α-trilithium nitride
functional: GW (G₀W₀@PBEsol)
theoretical smallest direct gap: 2.065 eV

HfZrGe2O8 (I-4), +1% uniaxial strain along [110]
functional: HSE06@PBE
theoretical smallest direct gap: 5.960 eV

Ag5 F13 Ti2 (No. 12), +1% biaxial strain in the (001) plane
functional: HSE06
theoretical smallest direct gap: 3.632 eV

MgHfO3 (Cmce)
functional: PBE0@PBE
theoretical smallest direct gap: 5.920 eV

potassium iodide (No. 225)
functional: PW91
theoretical smallest direct gap: 3.874 eV
lab value: band gap = 6.3 eV (direct)

ordered Sr0.5Ca0.5SnO3 (No. 225), at 2.5 GPa
functional: revTPSS
theoretical smallest direct gap: 1.818 eV

MgScS2I (I-4m2), -1.5% biaxial strain in the (001) plane
functional: GLLB-SC
theoretical smallest direct gap: 4.244 eV

Li2BiNbO6 (R3), -1.5% biaxial strain in the (0001) plane
functional: PBE0@PBE
theoretical smallest direct gap: 4.028 eV

chalcopyrite-type zinc tin antimonide, +1.6% uniaxial strain along [001]
functional: HSE06
theoretical smallest direct gap: 0.379 eV
lab value: unstrained ZnSnSb2 (I-42d): band gap = 0.4 eV

ordered GaP0.25As0.75 (No. 6)
functional: GW (G₀W₀@PBE)
theoretical smallest direct gap: 1.458 eV
lab value: GaP0.25As0.75 (alloy, F-43m): band gap = 1.72 eV (film, photoluminescence)

lithium oxide chloride (No. 221), +2.25% biaxial strain in the (111) plane, other dimensions held
functional: GW (G₀W₀@PBE)
theoretical smallest direct gap: 7.091 eV

thallium monoiodide, isolated sheet
functional: PBEsol
theoretical smallest direct gap: 2.476 eV

sodium metatantalate (No. 127), at 8 GPa
functional: HSE06@PBE
theoretical smallest direct gap: 4.670 eV
lab value: NaTaO3 (orthorhombic perovskite, Pnma) at ambient pressure: band gap = 4.0 eV

Al1 B1 Ba1 F2 O3 (No. 190), -0.75% uniaxial strain along [0001]
functional: r2SCAN
theoretical smallest direct gap: 7.396 eV
lab value: unstrained Al1 B1 Ba1 F2 O3 (P-62c): optical gap = 7.52 eV (UV absorption edge)

HfPtS2Se2 (P2/m), +3.38% shear strain between [001] and [010]
functional: PBE+D3(BJ)
theoretical smallest direct gap: 0.650 eV

Al2 B3 N5 (No. 8), -4.5% biaxial strain in the (001) plane
functional: HSE06
theoretical smallest direct gap: 4.123 eV

ordered Si0.5Ge0.5 (No. 6), -3% uniaxial strain along [001]
functional: GW (G₀W₀@PBE)
remark: doubtful: the step to a band edge, which was taken from another method's bands, may not hold here
theoretical smallest direct gap: 0.607 eV

ordered Na0.5Li0.5MgF3 (No. 38), at 5 GPa
functional: HSE06@PBE
theoretical smallest direct gap: 9.851 eV

zinc-blende gallium monophosphide (No. 216)
functional: GW (G₀W₀@PBE)
theoretical smallest direct gap: 2.581 eV
lab value: smallest direct gap = 2.8 eV (zincblende, Γ15v to Γ1c)

4H-carborundum (No. 186), at 9 GPa
functional: GW (G₀W₀@PBE)
theoretical smallest direct gap: 4.327 eV
lab value: SiC (3C, F-43m) at ambient pressure: smallest direct gap = 6.0 eV (298 K)

Al2 As2 Ga1 P1 (No. 156), -0.5% uniaxial strain along [0001]
functional: GW (G₀W₀@LDA)
theoretical smallest direct gap: 1.982 eV

MgTa2O6 (P42/mnm), +3.6% uniaxial strain along [001]
functional: PBEsol
theoretical smallest direct gap: 2.989 eV
lab value: unstrained MgTa2O6 (P42/mnm): band gap = 4.28 eV (absorption edge in optical transmission)

B4 C4 Cu1 Li3 (No. 10), +3% uniaxial strain along [001]
functional: PBEsol0
theoretical smallest direct gap: 1.475 eV

K2PO3F (Pnma), +2.4% uniaxial strain along [100], other dimensions held
functional: HSE06@PBE
theoretical smallest direct gap: 6.354 eV

HfSSe (Pm)
functional: PBE0@PBE
theoretical smallest direct gap: 1.872 eV

F1 H2 La1 (No. 191)
functional: GW (G₀W₀@PBE)
remark: doubtful: the step to a band edge, which was taken from another method's bands, may not hold here
theoretical smallest direct gap: 3.658 eV

ordered LiTa0.5Nb0.5O3 (No. 148)
functional: rSCAN
theoretical smallest direct gap: 3.366 eV

zinc-blende InP (F-43m)
functional: GW (G₀W₀@PBE)
theoretical smallest direct gap: 0.925 eV
lab value: band gap = 1.3 eV (300 K)

rock-salt zinc monoxide
functional: revPBE
theoretical smallest direct gap: 2.345 eV
lab value: ZnO (P63mc): band gap = 3.16 eV (powder, diffuse reflectance)

cesium hexachloroplatinate(IV) (No. 225), +0.75% uniaxial strain along [001]
functional: HSEsol
theoretical smallest direct gap: 3.422 eV
lab value: unstrained Cs2PtCl6 (Fm-3m): optical gap = 2.16 eV (powder)

ordered Sc0.5In0.5N (No. 164)
functional: GW (G₀W₀@PBEsol)
theoretical smallest direct gap: 1.997 eV

ordered Sn0.5Si0.5O2 (No. 4), +5.4% shear strain between [100] and [010]
functional: HSE06@PBE
theoretical smallest direct gap: 4.363 eV